When CuMn3Cr2(PO4)6 [P1] is calculated with r2SCAN+U, the Cu-site Vzz is 27.5 ×10²¹ V/m², the Cu quadrupolar asymmetry parameter ηQ is 0.53, the absolute value of eQV_zz/h at the copper nucleus is 147 MHz and the highest pure quadrupole resonance frequency of copper is 76.6 MHz.

We ran r2SCAN+rVV10 on triclinic K2Sb2SeTe3 [P1, No. 1] and found that its Se-site Vzz is 30.2 ×10²¹ V/m² and its Se quadrupolar asymmetry parameter ηQ is 0.70.

When MgHf4Rh5 [P4/mmm] is calculated with r2SCAN meta-GGA, the Mg-site Vzz is -0.07 ×10²¹ V/m², the Mg quadrupolar asymmetry parameter ηQ is 0.00, the absolute value of eQV_zz/h at the magnesium nucleus is 0.321 MHz and the highest pure quadrupole resonance frequency of magnesium is 0.096 MHz.

We ran r2SCAN meta-GGA on Ti2TaW [Imma] and found that its Ta-site Vzz is 5.02 ×10²¹ V/m², its Ta quadrupolar asymmetry parameter ηQ is 0.99, its absolute value of eQV_zz/h at the tantalum nucleus is 385 MHz, its highest pure quadrupole resonance frequency of tantalum is 73.8 MHz, its W-site Vzz is -5.01 ×10²¹ V/m² and its W quadrupolar asymmetry parameter ηQ is 0.03.

We ran r2SCAN meta-GGA on monoclinic C3Cr4Nb2Si3 [C2/c, No. 15] and found that its Nb-site Vzz is -4.53 ×10²¹ V/m², its Nb quadrupolar asymmetry parameter ηQ is 0.28, its absolute value of eQV_zz/h at the niobium nucleus is 35.0 MHz and its highest pure quadrupole resonance frequency of niobium is 5.80 MHz.

We ran r2SCAN+U on Ba2Mn3(SeO3)6 [P21/c] and found that its Ba-site Vzz is 4.09 ×10²¹ V/m², its Ba quadrupolar asymmetry parameter ηQ is 0.80, its absolute value of eQV_zz/h at the barium nucleus is 23.4 MHz and its highest pure quadrupole resonance frequency of barium is 12.9 MHz.

When monoclinic NbPd4V [C2/m, No. 12] is calculated with r2SCAN meta-GGA, the Nb-site Vzz is 3.86 ×10²¹ V/m², the Nb quadrupolar asymmetry parameter ηQ is 0.36, the absolute value of eQV_zz/h at the niobium nucleus is 29.9 MHz, the highest pure quadrupole resonance frequency of niobium is 4.92 MHz, the V-site Vzz is 1.85 ×10²¹ V/m² and the V quadrupolar asymmetry parameter ηQ is 0.76.

We ran r2SCAN meta-GGA on La2Sn2O7 [Fd-3m] and found that its La-site Vzz is -14.8 ×10²¹ V/m², its La quadrupolar asymmetry parameter ηQ is 0.00, its absolute value of eQV_zz/h at the lanthanum nucleus is 73.8 MHz, its highest pure quadrupole resonance frequency of lanthanum is 15.8 MHz, its Sn-site Vzz is 5.39 ×10²¹ V/m² and its Sn quadrupolar asymmetry parameter ηQ is 0.00. In experiments on it, the quadrupole coupling is 79 MHz (for La, roughly, for ¹³⁹La, by wideline NMR, on a powder).